1. BaAg2GeSi (space group I4mm): PBEsol heat of formation -0.3 eV/atom
2. HfMn2P2 (space group I4/mmm): r²SCAN bulk modulus K 220 GPa
3. FePt2Pd (space group Pmmm): PBEsol (remark: without LO-TO splitting) ω_max(Γ) 218 cm⁻¹
4. Pd6Se (space group R-3m), +1% uniaxial strain along [1-100]: r²SCAN energy relative to the unstrained structure -0.005 meV per atom, uniaxial stress (tension positive) 0.025 GPa
5. MnFe3C4 (space group Pmm2): r²SCAN heat of formation 0.9 eV/atom
6. Sc4FePt (space group P4/mmm): PET-OMat-S (machine-learned potential) mean atomic volume 20 A^3/atom
7. NiAs-type PtBi (space group P6_3/mmc): r²SCAN mean atomic volume 23 A^3/atom; vs experiment: volume = 22.13 Å³/atom (diffraction)
8. HfV2Se6 (space group C2/m): r2SCAN+rVV10 V-site bond length averaged over the 6 nearest neighbours 2.528 angstrom
9. Ba2SrTi3O9 (space group Amm2), -4.5% biaxial strain in the (010) plane: PBEsol calculated smallest direct gap 2.050 eV
10. ZnSbP (space group R3m), using the HgSbP cell parameters: TASK calculated energy gap 0.0 eV
11. Cu4Al (space group P2_13), (001) in-plane biaxial strain of +2%: r²SCAN mean atomic volume 12 A^3/atom
12. Zr3S2Te4 (space group P3m1): HSE06+D3(BJ) calculated energy gap 0.0 eV